1. BiCdPSi (I2_12_12_1), +1.2% uniaxial strain along [010]: AM05 E_strain 0.550 meV per atom, σ (uniaxial, tension positive) 0.581 GPa
2. Au4Ti (I4/m), +1.5% uniaxial strain along [100]: HSE06 calculated energy gap 0.0 eV
3. Al5GaP6 (P-4m2), at 4 GPa: LDA volume 19 Å³ per atom
4. Cs2Pd2PtSe4 (Fmmm), -1.5% biaxial strain in the (010) plane: PBEsol (remark: without LO-TO splitting) highest phonon wavenumber at q = 0 (without LO–TO splitting) 253 cm^-1
5. SiGe (Cm), at 3 GPa: PBEsol (remark: without LO-TO splitting) highest phonon wavenumber at q = 0 (without LO–TO splitting) 494 cm^-1 [measured: Si0.5Ge0.5 (diamond-type random alloy, Fd-3m): highest zone-centre phonon = 490 cm⁻¹ (film, 300 K, Raman scattering)]
6. As3GaIn4P2 (Imm2), +2% biaxial strain in the (001) plane: HISS calculated energy gap 1.1 eV
7. AlCdRh2 (Fm-3m), on the lattice of CdRh2In: WC N(E) within ~0.2 eV of EF 0.388 states/eV per atom, mean Fermi speed 5.901 10⁵ m/s
8. O6Sc2SrZr (P-3m1): PBEsol total (electronic + ionic) dielectric constant 20
9. FK2O2Rh (P-3m1): BEEF-vdW enthalpy of formation -1.6 eV/atom
10. MgCdSn2Sb4 (I-4): HSE06 enthalpy of formation -0.2 eV/atom
11. Ba3LaN4 (I4/mmm): OFR2 (remark: doubtful: it includes the strain energy of another functional's geometry) enthalpy of formation -0.6 eV/atom
12. B4Ta3Zr (Pmm2): PBEsol Debye characteristic temperature from elastic data 591.1 K
13. dicobalt boride (I4/mcm): LDA N(E) within ~0.2 eV of EF 1.104 states/eV per atom, degree of spin polarisation around EF -46.35 %, maximum atom-resolved spin moment 0.725 Bohr magnetons [measured: ordered moment = 0.764 μB (for Co, saturation magnetization)]
14. H2In2O2SSe (Pm): r²SCAN average electron effective mass 0.23 mₑ
15. HfTi2Mo (Immm): HSE06 min. optical phonon freq. at Γ (imag. as negative) 104.3 cm^-1
16. AuGaS2 (Cc): HSE06 calculated direct gap Eg,dir 2.714 eV